Relaxed structures from a DFT study of Re on Y's site in YF3 (Pnma)

They can include metastable forms and reference structures, such as a clean host or a free molecule. Learned potentials proposed many of the starting structures, and made any amorphous part.

A periodic cell (F72ReY23, charge +4), relaxed in r2SCAN with forces of up to 0.19 eV/Å left:
96
Lattice="6.3732 -6.8609 4.3766 -6.3732 -6.8609 -4.3766 6.3732 0 -8.7532" pbc="T T T"
F 1.966 -6.278 -11.617
Y 2.34 -8.671 -10.627
F 1.082 -7.241 -9.365
F 2.992 -5.144 -9.164
Y 5.508 -8.485 -9.02
Y 5.51 -1.808 -9.019
F 3.322 -8.604 -8.378
Y 0.871 -5.145 -8.375
F -1.054 -6.395 -8.343
F 5.309 -6.377 -8.347
F 5.309 -3.914 -8.347
F 5.597 -13.149 -8.185
F 5.595 -10.864 -8.188
F 8.344 -10.876 -7.239
F 2.049 -10.734 -7.06
F 2.154 -6.42 -7.066
F 8.533 -6.404 -7.055
F 2.155 -3.868 -7.066
F 8.533 -3.886 -7.055
F 6.548 -8.605 -7.015
F 0.133 -8.512 -6.997
F 6.548 -1.688 -7.013
Y 3.873 -12.004 -6.847
Y 4.057 -5.146 -6.779
F 6.49 -12.004 -6.483
Y 2.322 -8.561 -6.3
Y 8.712 -8.48 -6.252
Y 2.32 -1.728 -6.3
F 4.269 -9.906 -6.168
F -0.169 -5.145 -6.232
F 6.264 -5.144 -6.246
F 4.268 -0.384 -6.169
F 4.282 -7.324 -6.108
F 4.281 -2.966 -6.108
F -2.183 -7.212 -6.012
F 7.456 -9.907 -4.987
F 1.007 -9.824 -4.923
F 1.011 -7.294 -4.878
F 7.402 -7.277 -4.907
F 1.012 -2.996 -4.878
F 7.403 -3.012 -4.906
F 3.065 -12.005 -4.785
F -5.304 -6.963 -4.784
F 3.042 -5.144 -4.769
Y 5.538 -8.587 -4.678
F 9.508 -5.146 -4.667
Y 5.54 -1.702 -4.678
Y -0.866 -8.557 -4.606
Y 0.86 -12.005 -4.266
Y 0.85 -5.144 -4.159
Y 7.139 -5.144 -4.112
F 5.32 -10.755 -3.966
F 3.338 -8.611 -4.046
F 9.696 -8.547 -4.001
F 3.339 -1.679 -4.045
F -3.066 -8.525 -3.932
F 5.275 -6.436 -3.877
F 5.275 -3.852 -3.876
F -1.1 -6.398 -3.792
F -1.099 -3.89 -3.791
F -0.956 -10.747 -3.692
F 2.084 -13.287 -2.764
F 2.083 -10.725 -2.764
F 2.14 -6.441 -2.726
F 8.423 -6.415 -2.683
F 2.139 -3.848 -2.726
Y 4.009 -12.004 -2.609
F 6.507 -8.637 -2.621
Y 4.002 -5.145 -2.476
F 0.118 -8.609 -2.437
F 0.118 -1.681 -2.437
Y -2.123 -5.145 -2.213
Y 2.388 -8.565 -2.003
Y 2.387 -1.726 -2.003
F 0.005 -5.145 -1.79
F 6.181 -5.144 -1.84
F -2.252 -7.299 -1.677
F -2.252 -2.99 -1.677
F 4.192 -9.939 -1.635
F 4.245 -7.314 -1.613
F 4.245 -2.976 -1.613
F -2.089 -9.925 -1.545
F 0.063 -12.005 -1.347
F 2.506 -12.009 -0.469
F 1.108 -7.39 -0.479
F 7.381 -7.326 -0.546
F 1.109 -2.899 -0.478
F 1.072 -10.189 -0.406
F 3.1 -5.145 -0.34
Y 5.508 -8.594 -0.232
Y 0.904 -5.144 0.285
Re 0.832 -12.004 0.396
F 3.306 -8.627 0.445
F 5.418 -6.405 0.686
Y 4.011 -5.145 1.906
F 4.285 -7.227 2.833

A periodic cell (F72ReY23, charge +2), relaxed in r2SCAN with forces of up to 0.50 eV/Å left:
96
Lattice="6.3732 -6.8609 4.3766 -6.3732 -6.8609 -4.3766 6.3732 0 -8.7532" pbc="T T T"
F 1.836 -6.298 -11.598
Y 2.314 -8.625 -10.664
F 1.065 -7.302 -9.312
F 2.983 -5.144 -9.192
Y 5.504 -8.518 -9.029
Y 5.504 -1.771 -9.028
F 3.348 -8.593 -8.361
Y 0.813 -5.144 -8.432
F 5.306 -6.411 -8.285
F 5.306 -3.877 -8.284
F 5.719 -13.171 -8.16
F 5.719 -10.841 -8.16
F -1.072 -6.478 -8.159
F 8.209 -10.854 -7.22
F 2.128 -10.73 -7.065
F 2.142 -6.431 -7.081
F 8.52 -6.41 -7.078
F 2.142 -3.858 -7.082
F 8.521 -3.88 -7.078
F 6.534 -8.554 -7.018
F 6.534 -1.737 -7.014
F 0.133 -8.572 -6.948
Y 4.054 -12.005 -6.809
Y 4.026 -5.145 -6.803
Y 2.34 -8.565 -6.298
Y 8.685 -8.525 -6.288
Y 2.339 -1.726 -6.297
F -0.166 -5.145 -6.157
F 6.252 -5.144 -6.217
F 4.277 -9.843 -6.116
F 4.261 -7.292 -6.053
F 4.261 -2.999 -6.053
F 4.276 -0.446 -6.116
F -2.186 -7.266 -5.984
F 6.02 -12.007 -5.889
F -5.205 -6.964 -4.971
F 1.036 -9.836 -4.908
F 7.437 -9.849 -4.936
F 1.026 -7.298 -4.869
F 7.427 -7.275 -4.905
F 1.025 -2.992 -4.868
F 7.429 -3.015 -4.903
F 3.098 -12.005 -4.782
F -3.49 -5.145 -4.711
F 3.034 -5.144 -4.746
F 9.537 -5.146 -4.694
Y -0.853 -8.571 -4.627
Y 5.538 -8.579 -4.646
Y 5.54 -1.711 -4.647
Y 0.88 -12.006 -4.225
Y 0.821 -5.145 -4.113
Y 7.212 -5.145 -4.09
F 3.329 -8.573 -4.013
F 9.721 -8.557 -3.984
F 3.33 -1.718 -4.014
F -3.071 -8.545 -3.949
F 5.314 -6.428 -3.852
F 5.314 -3.862 -3.853
F -0.994 -10.739 -3.763
F 5.3 -10.674 -3.783
F -1.096 -6.42 -3.811
F -1.096 -3.869 -3.811
F 2.135 -13.284 -2.789
F 2.134 -10.728 -2.788
F 2.115 -6.428 -2.696
F 8.501 -6.421 -2.689
F 2.114 -3.861 -2.695
F 6.506 -8.58 -2.572
Y 4.019 -12.006 -2.514
F 0.108 -8.606 -2.473
Y 4.012 -5.145 -2.477
F 0.109 -1.683 -2.474
Y -2.349 -5.144 -2.405
Y 2.375 -8.571 -1.981
Y 2.375 -1.719 -1.982
F -0.162 -5.143 -1.779
F 6.215 -5.145 -1.825
F -2.267 -7.273 -1.682
F -2.268 -3.015 -1.681
F -0.131 -12.006 -1.562
F -2.12 -9.89 -1.579
F 4.187 -9.886 -1.607
F 4.233 -7.298 -1.63
F 4.233 -2.993 -1.631
F 1.168 -10.185 -0.594
F 1.08 -7.382 -0.497
F 7.409 -7.315 -0.531
F 1.08 -2.905 -0.494
F 3.058 -5.144 -0.373
Y 5.519 -8.581 -0.251
Re 0.935 -12.004 0.141
Y 0.854 -5.144 0.265
F 3.299 -8.607 0.427
F 5.379 -6.414 0.615
Y 4.019 -5.145 1.919
F 4.253 -7.262 2.798

A periodic cell (F72ReY23, charge +2, atomic moments summing to 2 μB), relaxed in r2SCAN with forces of up to 0.25 eV/Å left:
96
Lattice="6.3732 -6.8609 4.3766 -6.3732 -6.8609 -4.3766 6.3732 0 -8.7532" pbc="T T T"
F 1.852 -6.281 -11.622
Y 2.324 -8.646 -10.643
F 1.08 -7.297 -9.317
F 2.983 -5.144 -9.19
Y 5.509 -8.573 -8.996
Y 5.51 -1.716 -8.995
F 3.333 -8.609 -8.368
Y 0.822 -5.145 -8.445
F 5.295 -6.415 -8.29
F 5.295 -3.874 -8.29
F 5.526 -13.206 -8.193
F 5.531 -10.811 -8.194
F -1.052 -6.47 -8.187
F 8.227 -10.868 -7.246
F 2.126 -10.736 -7.059
F 2.143 -6.428 -7.085
F 8.512 -6.409 -7.08
F 2.144 -3.861 -7.085
F 8.513 -3.88 -7.08
F 0.13 -8.572 -6.95
F 6.534 -8.557 -6.983
F 6.535 -1.735 -6.981
Y 4.073 -12.005 -6.85
Y 4.03 -5.146 -6.803
Y 2.339 -8.57 -6.299
Y 8.695 -8.505 -6.268
Y 2.337 -1.72 -6.298
F -0.166 -5.145 -6.172
F 6.247 -5.145 -6.216
F 4.257 -9.84 -6.081
F 4.255 -7.292 -6.056
F 4.255 -2.998 -6.056
F 4.256 -0.45 -6.079
F 6.094 -12.006 -5.964
F -2.178 -7.263 -5.994
F 7.453 -9.854 -4.941
F 1.042 -9.833 -4.91
F 1.026 -7.294 -4.879
F 7.42 -7.271 -4.892
F -5.286 -7.042 -4.922
F 1.026 -2.996 -4.879
F 7.42 -3.019 -4.892
F 3.12 -12.005 -4.769
F -3.477 -5.147 -4.791
F 3.037 -5.144 -4.751
Y 5.536 -8.574 -4.652
F 9.46 -5.144 -4.741
Y 5.538 -1.717 -4.651
Y -0.85 -8.569 -4.618
Y 0.905 -12.005 -4.256
Y 0.834 -5.145 -4.133
Y 7.206 -5.145 -4.083
F 3.331 -8.566 -3.997
F 9.706 -8.542 -3.991
F 3.331 -1.725 -3.997
F -3.073 -8.534 -3.945
F 5.322 -10.681 -3.811
F -1.091 -6.414 -3.806
F 5.301 -6.428 -3.849
F -1.09 -3.875 -3.805
F 5.302 -3.862 -3.849
F -0.964 -10.751 -3.743
F 2.126 -13.282 -2.767
F 2.125 -10.728 -2.767
F 2.119 -6.426 -2.701
F 8.499 -6.415 -2.683
F 2.119 -3.862 -2.701
Y 4.033 -12.005 -2.56
F 6.503 -8.58 -2.575
F 0.113 -8.595 -2.488
Y 4.008 -5.145 -2.474
F 0.115 -1.694 -2.488
Y -2.254 -5.145 -2.33
Y 2.367 -8.563 -1.971
Y 2.366 -1.726 -1.97
F -0.112 -5.144 -1.776
F 6.21 -5.145 -1.829
F -2.263 -7.284 -1.673
F -2.263 -3.005 -1.672
F -2.119 -9.896 -1.611
F 4.195 -9.889 -1.617
F 4.233 -7.289 -1.608
F 4.232 -3.001 -1.609
F 0.035 -12.006 -1.536
F 1.088 -10.106 -0.546
F 1.069 -7.38 -0.488
F 7.415 -7.318 -0.533
F 1.07 -2.909 -0.487
F 3.067 -5.144 -0.355
Y 5.523 -8.582 -0.243
Re 1.03 -12.004 0.119
Y 0.843 -5.144 0.283
F 3.3 -8.617 0.431
F 5.41 -6.402 0.635
Y 4.008 -5.145 1.912
F 4.253 -7.256 2.765

A periodic cell (F72ReY23, atomic moments summing to 2 μB), relaxed in r2SCAN with forces of up to 0.16 eV/Å left:
96
Lattice="6.3732 -6.8609 4.3766 -6.3732 -6.8609 -4.3766 6.3732 0 -8.7532" pbc="T T T"
F 2.241 -6.498 -11.389
Y 2.34 -8.566 -10.667
F 1.057 -7.318 -9.232
F 3.049 -5.15 -9.107
Y 5.528 -8.564 -9.019
Y 5.486 -1.664 -8.996
Y 0.824 -5.161 -8.473
F 3.349 -8.583 -8.366
F 5.524 -10.895 -8.345
F -1.055 -6.463 -8.155
F 5.326 -6.415 -8.222
F 5.304 -3.845 -8.242
F 8.411 -10.882 -7.241
F 2.155 -10.73 -7.094
F 2.135 -6.431 -7.068
F 8.478 -6.42 -7.123
F 2.107 -3.861 -7.076
F 8.504 -3.852 -7.115
F 6.514 -8.584 -6.987
Y 4.085 -12.035 -6.863
F 0.136 -8.585 -6.931
F 6.486 -1.713 -6.922
Y 4.015 -5.134 -6.83
Y 2.357 -8.58 -6.308
Y 8.697 -8.581 -6.326
Y 2.332 -1.713 -6.302
F -0.162 -5.134 -6.155
F 6.228 -5.122 -6.188
F 4.289 -9.841 -6.119
F -2.146 -7.278 -6.014
F 4.249 -7.284 -6.045
F 4.221 -2.997 -6.035
F 4.186 -0.449 -5.968
F 6.055 -12.05 -5.949
F 7.433 -9.885 -4.963
F 1.057 -9.854 -4.921
F 1.058 -7.292 -4.89
F 7.423 -7.296 -4.936
F 1.024 -2.979 -4.882
F 7.428 -2.999 -4.896
F 3.069 -11.991 -4.763
F -5.371 -7.017 -4.775
F -3.336 -5.207 -4.821
F 9.382 -5.115 -4.82
Y -0.833 -8.567 -4.651
Y 5.548 -8.579 -4.669
F 3.034 -5.117 -4.749
Y 5.529 -1.712 -4.644
Y 0.853 -11.998 -4.157
Y 0.817 -5.127 -4.102
Y 7.22 -5.141 -4.11
F -3.048 -8.58 -4
F 3.34 -8.577 -4.028
F 9.651 -8.611 -4.005
F 11.451 -6.544 -3.851
F 5.318 -6.422 -3.858
F 5.318 -3.858 -3.855
F 3.317 -1.744 -3.942
F -1.045 -10.723 -3.844
F 5.322 -10.681 -3.81
F -1.055 -6.425 -3.83
F -1.085 -3.854 -3.826
F 2.138 -10.686 -2.757
F 2.13 -13.289 -2.741
F 2.138 -6.405 -2.729
F 8.508 -6.428 -2.732
F 2.101 -3.84 -2.677
F 0.161 -8.608 -2.575
F 6.514 -8.569 -2.594
Y 4.025 -11.994 -2.511
Y 4.019 -5.118 -2.478
F 0.133 -1.644 -2.512
Y -2.377 -5.185 -2.426
Y 2.373 -8.529 -1.976
Y 2.352 -1.678 -1.889
F -0.087 -12.022 -1.848
F -0.14 -5.118 -1.797
F 6.227 -5.133 -1.819
F 4.247 -7.276 -1.665
F -2.228 -3.019 -1.677
F 4.236 -2.988 -1.658
F -2.125 -9.876 -1.642
F 4.217 -9.847 -1.643
F -2.06 -7.323 -1.646
F 1.041 -7.287 -0.559
F 1.115 -9.807 -0.504
F 7.411 -7.291 -0.538
F 1.042 -2.883 -0.48
F 3.038 -5.131 -0.396
Y 5.518 -8.568 -0.248
Re 1.013 -11.8 -0.112
Y 0.823 -5.114 0.26
F 3.305 -8.572 0.376
F 5.32 -6.41 0.523
Y 3.993 -5.143 1.898
F 4.199 -7.309 2.655

A periodic cell (F72ReY23, atomic moments summing to 3.9 μB), relaxed in r2SCAN with forces of up to 0.11 eV/Å left:
96
Lattice="6.3732 -6.8609 4.3766 -6.3732 -6.8609 -4.3766 6.3732 0 -8.7532" pbc="T T T"
F 2.174 -6.416 -11.485
Y 2.329 -8.536 -10.705
F 1.055 -7.291 -9.282
F 3.057 -5.138 -9.104
Y 5.486 -8.608 -9.008
Y 5.489 -1.673 -9.009
Y 0.842 -5.14 -8.501
F 3.307 -8.556 -8.37
F 5.241 -10.67 -8.249
F -1.039 -6.452 -8.177
F 5.305 -6.428 -8.224
F 5.306 -3.852 -8.222
F 2.145 -10.727 -7.106
F 8.553 -10.721 -7.099
F 2.116 -6.422 -7.078
F 8.453 -6.433 -7.136
F 2.116 -3.858 -7.078
F 8.452 -3.847 -7.138
F 6.493 -8.575 -6.953
F 6.494 -1.706 -6.956
Y 4.1 -11.999 -6.892
F 0.128 -8.583 -6.938
Y 4.007 -5.141 -6.829
Y 2.348 -8.573 -6.314
Y 8.702 -8.604 -6.327
Y 2.345 -1.708 -6.312
F 6.215 -5.141 -6.187
F -0.164 -5.141 -6.147
F 6.093 -12 -5.998
F 4.218 -9.837 -6.01
F -2.156 -7.277 -6.022
F 4.224 -7.283 -6.03
F 4.223 -2.998 -6.029
F 4.223 -0.445 -6.017
F 1.072 -9.855 -4.913
F 7.427 -9.848 -4.902
F 1.056 -7.301 -4.89
F 7.427 -7.295 -4.918
F -5.285 -7.166 -4.867
F 1.058 -2.981 -4.89
F 7.426 -2.985 -4.921
F 9.365 -5.141 -4.845
F 3.08 -12.002 -4.743
Y 5.535 -8.57 -4.658
F -3.177 -5.14 -4.697
F 3.039 -5.142 -4.743
Y 5.538 -1.711 -4.658
Y -0.834 -8.57 -4.635
Y 0.867 -12.002 -4.216
Y 0.823 -5.141 -4.104
Y 7.222 -5.14 -4.129
F -3.061 -8.581 -4.026
F 3.331 -8.569 -3.959
F 9.68 -8.586 -3.995
F 3.333 -1.707 -3.962
F -1.019 -10.738 -3.851
F 11.623 -6.464 -3.876
F 5.319 -6.423 -3.86
F 5.319 -3.857 -3.859
F 5.334 -10.691 -3.8
F -1.035 -6.444 -3.812
F -1.035 -3.84 -3.812
F 2.089 -13.252 -2.678
F 2.09 -10.75 -2.68
F 2.122 -6.423 -2.698
F 8.519 -6.415 -2.729
F 2.124 -3.859 -2.702
F 0.157 -8.642 -2.552
F 6.501 -8.558 -2.561
F 0.159 -1.639 -2.555
Y 4.053 -12 -2.512
Y 4.02 -5.141 -2.492
Y -2.367 -5.141 -2.417
Y 2.362 -8.555 -1.926
Y 2.361 -1.729 -1.929
F -0.13 -5.141 -1.795
F 6.234 -5.141 -1.839
F -0.291 -12 -1.725
F -2.182 -9.85 -1.715
F -2.125 -7.305 -1.651
F 4.249 -7.278 -1.658
F -2.118 -2.975 -1.652
F 4.249 -3.005 -1.658
F 4.219 -9.865 -1.645
F 1.087 -9.987 -0.487
F 1.025 -7.36 -0.524
F 7.446 -7.286 -0.536
F 1.024 -2.926 -0.53
F 3.034 -5.141 -0.397
Re 1.086 -12.008 -0.262
Y 5.543 -8.573 -0.261
Y 0.796 -5.141 0.252
F 3.313 -8.564 0.35
F 5.354 -6.405 0.526
Y 3.938 -5.139 1.858
F 4.192 -7.29 2.664

A periodic cell (F72ReY23, charge -2), relaxed in r2SCAN with forces of up to 0.21 eV/Å left:
96
Lattice="6.3732 -6.8609 4.3766 -6.3732 -6.8609 -4.3766 6.3732 0 -8.7532" pbc="T T T"
F 2.198 -6.499 -11.391
Y 2.371 -8.556 -10.675
F 1.024 -7.313 -9.294
F 3.092 -5.143 -9.132
Y 5.581 -8.5 -9.045
Y 5.581 -1.788 -9.044
Re 6.319 -12.006 -8.723
Y 0.865 -5.144 -8.634
F 3.293 -8.495 -8.392
F -1.001 -6.415 -8.241
F 5.37 -6.404 -8.207
F 5.371 -3.884 -8.206
F 5.151 -10.368 -8.018
F 2.101 -10.71 -7.09
F 2.104 -6.41 -7.144
F 8.607 -6.416 -7.069
F 2.104 -3.878 -7.145
F 8.608 -3.876 -7.068
F 8.571 -10.653 -7.016
F 0.139 -8.604 -6.969
Y 4.012 -12.005 -6.917
F 6.521 -8.471 -6.915
Y 4.005 -5.144 -6.881
F 6.522 -1.819 -6.914
F 6.183 -12.006 -6.322
Y 2.335 -8.558 -6.335
Y 8.744 -8.595 -6.299
Y 2.336 -1.731 -6.335
F 6.216 -5.144 -6.15
F -2.049 -7.319 -6.057
F 4.208 -7.272 -6.051
F -0.121 -5.144 -6.144
F 4.209 -3.017 -6.051
F 4.141 -9.832 -5.921
F 4.142 -0.456 -5.92
F 1.076 -9.849 -4.916
F 7.397 -9.838 -4.92
F 1.077 -7.299 -4.943
F 7.424 -7.282 -4.884
F -5.427 -7.179 -4.906
F 1.076 -2.992 -4.944
F 7.424 -3.007 -4.884
F 3.061 -12.005 -4.808
F -3.022 -5.147 -4.773
F 3.031 -5.145 -4.794
Y 5.523 -8.565 -4.66
F 9.326 -5.145 -4.706
Y 5.523 -1.725 -4.661
Y -0.812 -8.591 -4.633
Y 0.899 -12.006 -4.158
Y 0.839 -5.145 -4.081
Y 7.168 -5.145 -4.09
F 9.667 -8.653 -4.014
F -3.026 -8.543 -4.012
F -1.042 -10.718 -3.852
F 5.372 -10.735 -3.865
F 3.356 -8.522 -3.927
F 5.286 -6.429 -3.854
F 5.286 -3.861 -3.853
F 3.355 -1.769 -3.928
F -0.971 -6.467 -3.823
F -0.972 -3.823 -3.821
F 11.525 -6.78 -3.642
F 2.24 -13.311 -2.77
F 2.24 -10.701 -2.77
F 2.141 -6.458 -2.739
F 8.474 -6.439 -2.713
F 2.14 -3.831 -2.738
F 0.211 -8.575 -2.583
F 6.512 -8.546 -2.593
Y -2.443 -5.144 -2.587
F 0.21 -1.715 -2.581
Y 3.99 -5.145 -2.456
Y 4.08 -12.006 -2.436
F 0.117 -12.006 -2.072
Y 2.38 -8.638 -1.87
Y 2.38 -1.653 -1.87
F -0.095 -5.146 -1.777
F 6.222 -5.146 -1.828
F 4.325 -9.833 -1.679
F -2.058 -7.273 -1.674
F -2.058 -3.017 -1.672
F -2.085 -9.789 -1.649
F 4.246 -7.288 -1.64
F 4.245 -3.004 -1.64
F 0.944 -9.971 -0.531
F 1.129 -7.317 -0.494
F 7.449 -7.302 -0.539
F 2.976 -5.146 -0.506
F 1.13 -2.972 -0.492
Y 5.561 -8.561 -0.255
Y 0.922 -5.145 0.311
F 3.346 -8.611 0.364
F 5.33 -6.433 0.524
Y 4.242 -5.145 2.183
F 4.288 -7.36 2.728

A periodic cell (F72ReY23, charge -2, atomic moments summing to 1.9 μB), relaxed in r2SCAN with forces of up to 0.28 eV/Å left:
96
Lattice="6.3732 -6.8609 4.3766 -6.3732 -6.8609 -4.3766 6.3732 0 -8.7532" pbc="T T T"
F 2.167 -6.513 -11.398
Y 2.372 -8.557 -10.665
F 1.041 -7.315 -9.244
F 3.067 -5.144 -9.097
Y 5.574 -8.493 -9.049
Y 5.574 -1.797 -9.049
Re 6.346 -12.007 -8.75
Y 0.834 -5.145 -8.478
F 3.326 -8.524 -8.374
F 5.379 -6.403 -8.214
F 5.379 -3.886 -8.214
F -1.026 -6.469 -8.125
F 5.222 -10.403 -8.027
F 2.131 -10.714 -7.086
F 2.14 -6.423 -7.085
F 8.61 -6.419 -7.094
F 2.14 -3.867 -7.085
F 8.611 -3.871 -7.094
F 8.54 -10.638 -7.021
F 0.15 -8.615 -6.951
Y 4.062 -12.004 -6.886
F 6.543 -8.487 -6.929
Y 4.033 -5.146 -6.862
F 6.544 -1.804 -6.93
Y 2.36 -8.562 -6.307
Y 8.744 -8.595 -6.29
Y 2.358 -1.728 -6.307
F 6.255 -5.145 -6.173
F 4.249 -7.276 -6.054
F -0.111 -5.145 -6.135
F 4.249 -3.014 -6.054
F -2.089 -7.314 -6.013
F 6.017 -12.006 -5.901
F 4.181 -9.823 -5.931
F 4.18 -0.467 -5.929
F -5.493 -7.095 -4.974
F 1.078 -9.838 -4.918
F 7.414 -9.836 -4.868
F 1.063 -7.297 -4.929
F 7.445 -7.283 -4.891
F 1.062 -2.994 -4.929
F 7.445 -3.007 -4.891
F 3.101 -12.006 -4.805
F 3.045 -5.144 -4.767
F -3.042 -5.146 -4.744
F 9.364 -5.144 -4.743
Y -0.829 -8.586 -4.645
Y 5.54 -8.574 -4.645
Y 5.541 -1.717 -4.645
Y 0.931 -12.005 -4.262
Y 0.822 -5.145 -4.06
Y 7.211 -5.145 -4.104
F -1.101 -10.701 -3.962
F 9.699 -8.629 -3.998
F -3.053 -8.548 -4.016
F 3.344 -8.513 -3.954
F 3.342 -1.776 -3.955
F 5.311 -6.426 -3.878
F 5.311 -3.864 -3.878
F -0.994 -6.463 -3.803
F -0.994 -3.828 -3.803
F 5.346 -10.683 -3.749
F 11.595 -6.749 -3.646
F 2.244 -13.319 -2.794
F 2.248 -10.691 -2.796
F 2.124 -6.455 -2.735
F 8.505 -6.436 -2.71
F 2.123 -3.834 -2.735
F 0.19 -8.575 -2.586
F 6.524 -8.536 -2.575
Y -2.485 -5.145 -2.569
F 0.189 -1.714 -2.585
Y 3.995 -5.145 -2.489
Y 4.042 -12.006 -2.412
F 0.107 -11.993 -2.314
Y 2.37 -8.64 -1.902
F 6.23 -5.146 -1.883
Y 2.369 -1.651 -1.903
F -0.102 -5.145 -1.769
F -2.065 -9.809 -1.658
F -2.081 -7.273 -1.659
F 4.232 -7.307 -1.699
F -2.081 -3.017 -1.658
F 4.23 -2.982 -1.703
F 4.286 -9.837 -1.635
F 0.885 -10.049 -0.596
F 1.122 -7.342 -0.504
F 7.452 -7.313 -0.541
F 2.972 -5.145 -0.531
F 1.122 -2.946 -0.503
Y 5.546 -8.566 -0.269
Y 0.926 -5.144 0.293
F 3.322 -8.602 0.362
F 5.277 -6.45 0.422
Y 4.23 -5.144 2.068
F 4.305 -7.342 2.72

A periodic cell (F72ReY23, charge -4), relaxed in r2SCAN with forces of up to 0.27 eV/Å left:
96
Lattice="6.3732 -6.8609 4.3766 -6.3732 -6.8609 -4.3766 6.3732 0 -8.7532" pbc="T T T"
F 2.092 -6.386 -11.432
Y 2.196 -8.464 -10.878
F 1.077 -7.343 -9.233
Y 5.46 -8.765 -9.073
F 3.025 -5.099 -9.117
Y 5.584 -1.751 -9.111
Y 0.829 -5.145 -8.492
F 3.374 -8.613 -8.244
F 5.267 -6.381 -8.224
F 5.339 -3.851 -8.188
F -1.017 -6.497 -8.104
F 5.828 -10.267 -7.372
F 8.39 -3.817 -7.176
Y 4.238 -11.89 -7.06
F 2.142 -10.688 -7.131
F 2.116 -6.42 -7.098
F 8.532 -6.413 -7.105
F 2.121 -3.833 -7.106
F 8.593 -10.572 -7.049
F 0.135 -8.644 -6.943
Y 4.015 -5.146 -6.873
F 6.366 -1.728 -6.931
F 6.547 -8.16 -6.783
Y 2.34 -8.582 -6.291
Y 8.72 -8.528 -6.313
Y 2.366 -1.668 -6.34
F 6.172 -5.173 -6.112
F -0.128 -5.143 -6.141
F -2.063 -7.366 -6.038
F 4.18 -7.266 -5.996
F 4.2 -3.017 -6.027
F 4.225 -0.456 -6.026
F 6.051 -12.219 -5.874
F 4.094 -9.835 -5.842
F 1.088 -9.883 -4.908
F 7.396 -9.838 -4.914
F 1.046 -7.296 -4.936
F 1.062 -2.985 -4.948
F 7.39 -2.985 -4.939
F -3.031 -5.171 -4.77
F 3.014 -5.163 -4.785
F 9.203 -5.207 -4.814
F 3.064 -12.002 -4.67
Y -0.803 -8.612 -4.65
Y 5.542 -8.553 -4.676
F 7.486 -7.298 -4.726
Y 5.527 -1.702 -4.673
Y 0.892 -12.068 -4.116
F -3.001 -8.6 -4.076
Y 0.798 -5.141 -4.076
Y 7.189 -5.13 -4.054
F 9.717 -8.602 -4.014
F 11.618 -6.554 -3.991
F 3.351 -1.753 -3.985
F 3.31 -8.529 -3.924
F 5.297 -6.431 -3.855
F -1.012 -3.818 -3.852
F -0.967 -10.724 -3.806
F 5.359 -10.689 -3.769
F -1.014 -6.485 -3.832
F 5.275 -3.849 -3.85
F 2.274 -13.393 -2.751
F 2.094 -6.451 -2.754
F 2.161 -3.849 -2.799
F 2.1 -10.747 -2.676
F 0.158 -8.592 -2.62
F 6.495 -8.536 -2.56
F 8.538 -6.373 -2.649
Y -2.495 -5.138 -2.571
F 0.19 -1.703 -2.64
Y 3.996 -5.181 -2.475
Y 4.018 -12.015 -2.448
F 0.089 -12.606 -2.082
Y 2.327 -8.603 -1.887
Y 2.373 -1.739 -1.891
F -2.389 -9.649 -1.811
F -0.159 -5.171 -1.849
F 6.237 -5.135 -1.835
F 4.24 -9.844 -1.664
F -2.211 -7.254 -1.651
F 4.213 -7.317 -1.735
F -2.057 -3.014 -1.679
F 4.262 -3.066 -1.641
F 1.024 -3.137 -0.651
F 2.909 -5.167 -0.581
F 1.059 -9.843 -0.522
F 1.005 -7.332 -0.548
F 7.459 -7.316 -0.532
F 1.148 -0.718 -0.414
Re -0.218 -11.544 -0.251
Y 5.529 -8.546 -0.299
F 3.329 -8.547 0.332
F 5.266 -6.416 0.325
Y 0.843 -5.218 0.287
Y 4.262 -5.018 2.207
F 4.267 -7.357 2.632
